First-principles data

LDA gives In₂O (R-3m, rhombohedral) a volume of 18.7 Å³ per atom.
r2SCAN gives CaAlSbS (R3m, rhombohedral) a volume of 30.6 Å³ per atom.
As measured, NaNbS2 (P63/mmc) has a volume of 17.81 Å³/atom (diffraction). PET-OMat-S (machine-learned potential) predicts that NaNbS2 (P-6m2) has a volume of 18.3 Å³ per atom.
PBEsol predicts that SnGe₅S₂Se₄ (C2/m, monoclinic) has a volume of 21.8 Å³ per atom.
MACE-MPA-0 (machine-learned potential) gives Ru₂Sb₃ (R-3c, rhombohedral) a volume of 21.9 Å³ per atom.
r2SCAN gives YSc₂Sb₃ (I4/mmm, tetragonal) a volume of 27.1 Å³ per atom.
r2SCAN predicts that WTeO₆ (P3, trigonal) has a volume of 12.1 Å³ per atom.
PET-OMat-S (machine-learned potential) predicts that MgPbSnTe₃ (P3m1, trigonal) (-3% uniaxial deformation along [0001]) has a volume of 31.4 Å³ per atom.